[revPBE+D3] FePS3 in C2/m (remark: D3 may have made this false): volume = 18.4 Å3/atom; vs measured: volume = 19.57 Å³/atom (diffraction)
[LDA] CoGa3 in P42/mnm: volume = 14.7 Å3/atom; vs measured: volume = 15.64 Å³/atom (diffraction)
[AM05] cubic Ni₂MnGa in Fm3̄m: volume = 11.6 Å3/atom
[BEEF-vdW] triclinic TlSbS₂: volume = 30.9 Å3/atom; vs measured: volume = 26.66 Å³/atom (diffraction)